DFT results

crystal; space group; theory; ΔH_f [eV/atom]; expt.
lithium borohydride; Pnma, orthorhombic; r²SCAN; -0.37; formation enthalpy = -184.72 kJ/mol (298 K)
monoclinic GaTe; C2/m; HSE06, corrected for spin-orbit coupling; -0.46; formation enthalpy = -0.40421 eV/atom (298 K, calorimetry)
rhombohedral perovskite cesium germanium bromide; -; LAK; -1.22; -
zirconium tin carbide MAX phase; -; r²SCAN+rVV10; -0.92; -
bismuthinite (bismuth sulfide); Pnma, orthorhombic; BEEF-vdW; -0.38; formation enthalpy = -34.2 kcal/mol (bismuthinite)
TmAu2; I4/mmm, tetragonal; BEEF-vdW; -0.86; -
pseudo-hollandite TlCr5Se8; -; r²SCAN; -0.82; -
geikielite (magnesium titanate); R-3, rhombohedral; GGA-PBEsol; -3.03; formation enthalpy = -1572.6 kJ/mol (geikielite, 298.15 K)
rutile germanium dioxide; -; GGA-PBEsol; -1.75; formation enthalpy = -138.6 kcal/mol (tetragonal, 298 K)
cubic gadolinium oxide; -; HSEsol; -3.65; formation enthalpy = -1819.6 kJ/mol (298.15 K)
orthorhombic sodium tetrafluoroborate; -; BEEF-vdW, with its ensemble's spread; -3.04; formation enthalpy = -1844.7 kJ/mol (298 K)
TbPO4; I41/amd; revTPSS; -3.06; formation enthalpy = -1969 kJ/mol (powder, 298.15 K, oxide-melt solution calorimetry)
layered perovskite lanthanum dititanate; P2_1, monoclinic; revPBE; -3.17; -
cerium tritelluride; Cmcm, orthorhombic; rev-vdW-DF2; -0.99; -
NaB15; Imma, orthorhombic; revPBE; -0.05; -
VCo3; P63/mmc; BEEF-vdW; -0.12; -